AuInO2 (R-3m, #166) | DFT (LDA) | computed VBM–CBM gap 0.00 eV
RuAgO4 (P-1, #2), (0 1 0) surface plane, 14.4 Å film | DFT (PBEsol) | computed VBM–CBM gap 0.00 eV
ordered Sn0.4Ge0.6Se0.2Te0.8 (R3m, #160), (11-20) surface plane, 8.7 Å film | DFT (r2SCAN) | computed VBM–CBM gap 0.99 eV
MgScZrIr (F-43m, #216), (1 1 0) surface plane, 18.8 Å film | hybrid DFT (HSE06) | computed VBM–CBM gap 0.00 eV
NaLiZnSe2 (C2/m, #12), (0 1 0) surface plane, 6.1 Å film | HSE12+SOC | computed VBM–CBM gap 2.33 eV
ZrWMoS6 (Cm), sheet, 1 layer | r2SCAN+D3(BJ) | computed VBM–CBM gap 0.40 eV
FeCoNi3 (I4mm), (100) surface, 4.9 Å film | DFT (r2SCAN) | computed VBM–CBM gap 0.00 eV
TlInF3 (I4/mmm, #139), (1 0 0) surface plane, 8.6 Å film | hybrid DFT (HSE06) | computed VBM–CBM gap 3.45 eV
Mg3Y2Lu2Co2 (P2/m) | DFT (r2SCAN) | computed VBM–CBM gap 0.00 eV
strontium oxide (P63/mmc, #194) | hybrid DFT (HSE06) | computed VBM–CBM gap 4.02 eV [experiment: SrO (NaCl type, Fm-3m): band gap = 6.0 eV (approximate)]
LaYAgCu (F-43m, #216), (1 1 0) surface plane, 12.7 Å film | DFT (r2SCAN) | computed VBM–CBM gap 0.00 eV
MgNiO3 (R-3, #148), (0001) surface plane, 13.5 Å film | DFT (r2SCAN) | computed VBM–CBM gap 1.14 eV
Hf3PTe3 (P21/m, #11) | r2SCAN+SOC | computed VBM–CBM gap 0.00 eV
Cd5Se2Te3 (Imm2), (100) surface, 9.0 Å film | hybrid DFT (HSE06) | computed VBM–CBM gap 2.18 eV [experiment: bulk CdSe0.4Te0.6 (alloy): band gap = 1.32 eV (minimum of gap versus composition)]
ordered In0.8Al0.2As0.4Sb0.6 (Imm2, #44), (1 0 0) surface plane, 6.6 Å film | hybrid DFT (HSE06) | computed VBM–CBM gap 0.60 eV
Nb2SnO6 (C2/m, #12) | M11 | computed VBM–CBM gap 8.06 eV [experiment: Nb2SnO6 (C2/c): band gap = 2.3 eV]